compound & symmetry & system & expt. & theory & remark & result \\
\hline
AsGaN$_{2}$ & P$\bar{4}$m2 & - & - & PBEsol & - & density 5.560 g/cm^3; average nearest-neighbor distance 2.012 angstrom; unit-cell parameter a 3.173 angstrom; c lattice constant 10.24 angstrom; As-site bond length averaged over the 4 nearest neighbours 2.141 angstrom \\
cooperite (PtS) & - & +3% [001] uniaxial strain, lateral dimensions fixed & - & PET-OMAD-S (machine-learned potential) & - & E$_{strained}$ − E$_{unstrained}$ 13.27 meV atom⁻¹; uniaxial stress (+ tensile, − compressive) 7.430 GPa \\
TaNi2 & I4/mmm & -1% uniaxial strain along [110] & - & PET-MAD-S 1.6 (machine-learned potential) & - & E$_{strained}$ − E$_{unstrained}$ 1.293 meV atom⁻¹; uniaxial stress (+ tensile, − compressive) -3.215 GPa \\
BN & F-43m & - & BN (hexagonal (h-BN), P63/mmc): smallest direct gap 6.45 eV (film, doped, 300 K, photocurrent excitation spectroscopy) & PBE+D3(BJ) & - & theoretical minimum vertical band gap 8.872 eV \\
Al$_{2}$PN & R3m & - & - & PET-OMAD-S (machine-learned potential) & - & polycrystalline shear modulus in the Voigt-Reuss-Hill approximation 57.81 GPa; isotropic Young's modulus in the Voigt–Reuss–Hill (VRH) scheme 148.5 GPa; elastic constant C$_{11}$ 186.0 GPa; elastic constant C$_{12}$ 69.34 GPa; elastic constant C$_{13}$ 65.76 GPa; elastic constant C$_{33}$ 270.8 GPa \\
MgZnSe2 & R-3m & +1% biaxial strain in the (0001) plane & - & PBEsol & - & volume per atom 19.6 A^3/atom \\
B2AsSb & P-4m2 & at 12 GPa & - & PBE0 & - & theoretical minimum vertical band gap 2.091 eV \\
AlBP$_{2}$ & P$\bar{4}$m2 & uniaxially strained by -2% along [100] & - & PBEsol & - & K$_{0}$ 121 GPa \\
Al$_{2}$GaN$_{3}$ & I$\bar{4}$m2 & - & - & PET-OMAD-S (machine-learned potential) & - & volume per atom 10.8 A^3/atom \\
Zn$_{2}$CaAs$_{2}$ & P$\bar{3}$m1 & under 4 GPa pressure & - & PBE & doubtful & electron band mass 0.29 m0 \\
wurtzite CdS & P6$_{3}$mc & - & volume 25.12 Å³/atom (diffraction) & PET-MAD-S 1.6 (machine-learned potential) & - & volume per atom 25.4 A^3/atom \\
rock-salt ScP & Fm-3m & at 4 GPa & - & PBEsol & - & intrinsic resistivity at 300 K 10.6 uOhm cm \\
GeSi$_{3}$ & P3m1 & - & - & r2SCAN & - & volume per atom 20.7 A^3/atom \\
Mg2ZnO3 & I4/mmm & - & - & rigid-ion Morse (force field) & - & volume per atom 9.4 A^3/atom \\
RbO$_{3}$Br & R3m & - & - & PET-OMAD-S (machine-learned potential) & - & volume per atom 17.8 A^3/atom \\
Al$_{3}$GaAs$_{4}$ & R3m & - & - & PBEsol & - & elastic constant C$_{33}$ 140.9 GPa; elastic constant C$_{44}$ 35.49 GPa; Hill-averaged Poisson ratio 0.263; Vickers hardness (empirical model) 6.086 GPa; longitudinal sound velocity v$_{l}$ (polycrystalline) 5.538 km s⁻¹; polycrystalline shear wave velocity 3.141 km s⁻¹ \\